DFT results

Compound, Symmetry, System, Functional, Remark, Result, experiment
Zn2SSe, P3m1, -1% biaxial strain in the (0001) plane, SevenNet-0 (machine-learned potential), -, volume per atom 21.6 Å³ per atom, -
willemite-II silicon nitride, "I-43d, cubic", -, rSCAN, doubtful: it includes the strain energy of another functional's geometry, formation energy per atom -1.24 eV/atom, "Si3N4 (P63): formation enthalpy = -828 kJ/mol, or -1.226 eV/atom (powder, 298.15 K, fluorine combustion calorimetry)"
Ge8SSe7, "Pm, monoclinic", shear strain of +2.4% between the [010] and [100] directions, rev-vdW-DF2, doubtful, orientationally averaged effective hole mass (harmonic average) 0.386 mₑ, -
α-germanium nitride, -, -, HSE06@PBE, -, calculated Eg (direct) 3.732 eV, -
Cr3Te4, -, two-dimensional structure, WC, -, magnetic moment 1.43 μB per atom, -
ZnCdS2, "P-4m2, tetragonal", at 4.5 GPa, GGA-PBE, -, electron band mass 0.16 mₑ, -
YbBaPI, "R3m, rhombohedral", -, GGA-PBE, -, volume per atom 34.9 Å³ per atom, -
ScAlO3 (scandium aluminate), "R32, rhombohedral", "under uniaxial strain of +2% in the [0001] direction, other dimensions fixed", vdW-DF, -, calculated band gap 4.44 eV, -
Li2SiO3 (lithium metasilicate), "Cmc21, orthorhombic", "(001)-plane biaxial strain: -3.6%, cell clamped out of plane", PBE0@PBE, -, calculated Eg (direct) 8.665 eV, -
calcite lutetium borate, -, +1% biaxial strain parallel to (0001), GGA-PBEsol, -, electron band mass 0.45 mₑ, -
Co, Fm-3m, -, GGA-PBE, -, C11 297.2 GPa; C12 173.2 GPa; C44 146.7 GPa, "C11 = 225 GPa (298 K), C12 = 160 GPa (298 K), C44 = 92 GPa (298 K)"
LiCl (lithium chloride), "P63mc, hexagonal", -, B3PW91, -, calculated band gap 7.73 eV, LiCl (Fm-3m): band gap = 9.4 eV
wurtzite SiGe, "P63mc, hexagonal", input structure: wurtzite (B4), GGA-PBE, -, Voigt–Reuss–Hill shear modulus 55.04 GPa; isotropic Young's modulus in the Voigt–Reuss–Hill (VRH) scheme 132.6 GPa; C11 157.1 GPa; C12 40.15 GPa; C13 25.08 GPa, -
ZrMo2NbN4, Cmmm, -, LDA (VWN), -, electronic density of states near the Fermi level (within about 0.2 eV) 0.587 states/eV per atom, -
CuAu-ordered copper indium sulfide, -, [100] axis strained uniaxially by -1%, GGA-PBE, -, "ΔE vs. the undeformed cell 0.421 meV atom⁻¹; σ (uniaxial, tension positive) -0.683 GPa", -
CrI3, -, sheet, GGA-PBEsol, -, EA 4.41 eV, -
TiVI6, P-31m, +0.5% uniaxial strain along [0001], PBE+D3(BJ), -, unit cell dimension a 6.961 Å; unit-cell edge length c 6.504 Å; theoretical density 5.233 g/cc; average nearest-neighbor distance 2.756 Å; shortest I–X distance (X in the first shell) 2.756 Å; longest I–X distance (X = first-shell neighbor) 2.757 Å, -
Zn6S5Te, "Cm, monoclinic", -, PET-OMAD-S (machine-learned potential), -, volume per atom 20.6 Å³ per atom, -
W4Ag3, Fmm2, -, r2SCAN+D3(BJ)-ATM+SOC, doubtful: it includes the strain energy of another functional's geometry, formation energy per atom 0.45 eV/atom, -
SiMo4Ge7, "Pm, monoclinic", -, rev-vdW-DF2, -, formation energy per atom -0.15 eV/atom, -
Al2Ni3, "P4/mmm, tetragonal", +2.25% biaxial strain parallel to (001), r2SCAN meta-GGA, -, electronic density of states near the Fermi level (within about 0.2 eV) 0.653 states/eV per atom; spin polarization P close to the Fermi level -30.21 %, -
HfTiO4 (hafnium titanate), "I-4m2, tetragonal", shear strain of +1.5% between the [110] and [001] directions, GGA-PBE, "doubtful: the cells may differ in a second way, such as a distortion that only some of them made, so their differences needn't come from the stated change", total (electronic + ionic) dielectric constant 48.2, "unstrained HfTiO4 (Pbcn): static permittivity = 33.3 (ceramic, quenched (high) form)"
baddeleyite-type TaNO, -, [100] axis strained uniaxially by +1%, GGA-PBE, -, "ΔE vs. the undeformed cell 1.015 meV atom⁻¹; σ (uniaxial, tension positive) 3.165 GPa", -
SnNi2, "P63/mmc, hexagonal", -, SevenNet-0 (machine-learned potential), -, formation energy per atom -0.16 eV/atom, -
cubic Laves phase Ni2Ca, -, -, PET-OMat-S (machine-learned potential), -, volume per atom 15.4 Å³ per atom, -
WC, R3m, -1.2% biaxial strain in the (0001) plane, DFT-LDA, -, volume per atom 9.9 Å³ per atom, unstrained WC (P-6m2): volume = 10.32 Å³/atom (diffraction)
Zn4GeSiO8, "I-4, tetragonal", [110] axis strained uniaxially by -1%, r2SCAN meta-GGA, -, volume per atom 11.6 Å³ per atom, -
ZrAl2 (zirconium dialuminide), "P6/mmm, hexagonal", -, GGA-PBE, -, volume per atom 18.1 Å³ per atom, -
alpha-quartz SiO2, P3221, -, WC, doubtful: it includes the strain energy of another functional's geometry, energy relative to the P1 phase -29.12 meV atom⁻¹, -
FeMnGe, "P63/mmc, hexagonal", -, DFT-LDA, -, volume per atom 11.4 Å³ per atom, -
Ru2RbGe2, "Fddd, orthorhombic", -, PET-MAD-S 1.6 (machine-learned potential), -, volume per atom 21.7 Å³ per atom, -
WSrO2Se, "P4/mmm, tetragonal", -, DFT-LDA, -, electronic density of states near the Fermi level (within about 0.2 eV) 0.548 states/eV per atom, -